crystal & symmetry & case & functional & remark & result & measured \\
\hline
Cu2GaAlTe4 & I-4 & - & PBE & - & directionally averaged hole effective mass (harmonic mean) 0.155 mₑ & - \\
ScInN2 & P3m1 & - & AM05 & doubtful & directionally averaged hole effective mass (harmonic mean) 0.555 mₑ & - \\
monoclinic PtHfS₄ & P2/m & - & r2SCAN+rVV10 & - & directionally averaged hole effective mass (harmonic mean) 0.601 mₑ & - \\
cubic CdGa₂S₄ (cadmium gallium sulfide) & Fd3̄m & +1.2% strain applied along the [001] axis & PBEsol & doubtful & directionally averaged hole effective mass (harmonic mean) 0.667 mₑ & unstrained CdGa2S4 (I-4): hole mass = 0.59 m_e (single crystal, 10 K, analysis of measured exciton spectra) \\
orthorhombic BiY₂SbO₇ & Imma & shear strain of +3.6% between the [001] and [010] directions & PBE & doubtful & directionally averaged hole effective mass (harmonic mean) 1.891 mₑ & - \\
rhombohedral Al₂ScLaO₆ & R32 & - & PBEsol & - & directionally averaged hole effective mass (harmonic mean) 0.986 mₑ & - \\
cubic perovskite CsCdF3 & Pm-3m & +3.6% uniaxial strain along [001], other dimensions held & PBE & doubtful & directionally averaged hole effective mass (harmonic mean) 1.134 mₑ & - \\
monoclinic ordered Sn₀.₂Ge₀.₁Si₀.₇ & Cm & -1% (010) biaxial strain & PBE & - & directionally averaged hole effective mass (harmonic mean) 0.157 mₑ; strain-induced change in total energy 2.451 meV atom⁻¹; avg. in-plane stress (+ = tension) -1.656 GPa & - \\
orthorhombic Zr₂PbSrO₆ & Pmm2 & - & PBEsol & doubtful & directionally averaged hole effective mass (harmonic mean) 1.843 mₑ & - \\
tetragonal ordered Cs₀.₅Rb₀.₅F & P4/mmm & - & r2SCAN+D3(BJ) & doubtful & directionally averaged hole effective mass (harmonic mean) 1.712 mₑ & - \\
rhombohedral In₂PI & R3m & - & rev-vdW-DF2 & - & directionally averaged hole effective mass (harmonic mean) 0.494 mₑ & - \\
orthorhombic MgSiN2 & Pna21 & on the lattice of MnSiN2 & PBEsol & - & directionally averaged hole effective mass (harmonic mean) 1.493 mₑ & - \\